Calculated properties

We ran HSE06 on an As-on-N substitution (As<sub>N</sub>) in Sc<sub>4</sub>N<sub>2</sub>Se<sub>3</sub> in C2/m, No. 12 (1 in 6) and found that its substitution energy is 2.3 eV. We ran HSE06 on a S-on-O substitution (S<sub>O</sub>) (site 1 of 2) in CaCu<sub>2</sub>O<sub>4</sub> in Pmna, No. 53 (12.5% S) and found that its computed widest gap near the Fermi level is 2.168 eV and its computed gap between filled and empty levels is 2.168 eV. When the neutral Br vacancy (V<sub>Br</sub>) in TlCdSbBr<sub>6</sub> in P312, No. 149 (27-atom cell) is calculated with HSE06, the computed widest gap near the Fermi level is 1.808 eV, the computed gap between filled and empty levels is 1.808 eV, the net spin moment of the cell is 1 μB and the largest spin moment on one atom is 0.449 μB. We ran HSE06 on the (100) facet of ordered CdS<sub>0.25</sub>Se<sub>0.5</sub>Te<sub>0.25</sub> in I-42m, No. 121 (12.2 Å film) (remark: doubtful: the cell's symmetry or starting geometry may have kept it from a lower structure) and found that its ionization potential is 5.0 eV. We ran PBEsol on a film, in (010) orientation, of YbPd<sub>2</sub>Si (about 10 Å thick, with Pt for the outermost Pd) and found that its work function is 4.4 eV. We ran r2SCAN+SOC on the (100) facet of AuCu<sub>8</sub> in I4/mmm, No. 139 (11.6 Å film) and found that its density of states within about 0.2 eV of the Fermi level is 0.278 states/eV per atom. When a Hg-on-Zn substitution (Hg<sub>Zn</sub>) (site 2 of 3) in Sr<sub>2</sub>Zn<sub>4</sub>In<sub>3</sub>Ge in C222, No. 21 (1 in 12) is calculated with r2SCAN+SOC, the density of states within about 0.4 eV of the Fermi level is 0.341 states/eV per atom. When the (0001) facet of CrPt<sub>3</sub> in P6<sub>3</sub>/mmc, No. 194 (4.5 Å film) is calculated with r2SCAN, the surface energy is 1.7 J/m². When the (010) facet of LaCu<sub>2</sub>F<sub>6</sub> in C2/m, No. 12 (4.1 Å film) is calculated with HSE06 (remark: doubtful), the computed band gap is 0.5 eV. When Sn<sub>2</sub>Te<sub>3</sub> in R-3m, No. 166 is calculated with HSE06 (remark: doubtful: it includes the strain energy of another functional's geometry), the formation energy is -0.2 eV per atom. When a Hg-on-Ga substitution (Hg<sub>Ga</sub>) in alpha-copper gallium oxide (25% Hg) is calculated with PBEsol, the computed widest gap near the Fermi level is 0.533 eV and the computed gap between filled and empty levels is 0.000 eV. In the lab, undoped CuGaO2 (R-3m) shows a band gap of 2.55 eV (powder, optical absorption). When a neutral O vacancy (next to 5 Ba and 1 La) in Ba3LaO4 in C2/m (32-atom cell) is calculated with OFR2, the density of states within about 0.4 eV of the Fermi level is 0.338 states/eV per atom.